[PBEsol+DMFT] NiCoO2 [R-3m]: maximum long-time d-shell magnetic moment in the paramagnetic phase = 0.501 μ_B, max. instantaneous d moment = 1.083 μ_B, quasi-particle mass in units of the bare band mass = 2.803
[PBEsol] Ca2OSc2Si2 [I4/mmm]: elastic stiffness c44 = 40.96 GPa, isotropic Poisson ratio (VRH) = 0.213, v_L (polycrystal) = 7.115 km/s, shear sound speed (polycrystalline) = 4.298 km/s, Debye temperature from elastic constants = 521.6 K
[r2SCAN] AlPSe3Te [P1]: ΔH_f = -0.38 eV atom⁻¹
[rev-vdW-DF2] 2H-TaS2 [P63/mmc]: V/N = 19.2 Å³/atom; vs experimental value: volume 19.18 Å³/atom (diffraction)
[vdW-DF-C09] tricopper silicide [Pm-3m]: V/N = 11.7 Å³/atom
[MACE-MPA-0 (machine-learned potential)] Na2O2Pd [Cmc2_1]: ΔH_f = -1.21 eV atom⁻¹
[PBEsol] CdMgSe5Zn3 [Imm2] (remark: doubtful): static dielectric constant κ = 9.9
[PBEsol0] bismuth niobate [Cmc2_1], (001) biaxial strain, ε = +2%: calculated E_g (direct) = 4.500 eV; vs experimental value: unstrained BiNbO4 (P-1): band gap 3.36 eV (powder, diffuse reflectance)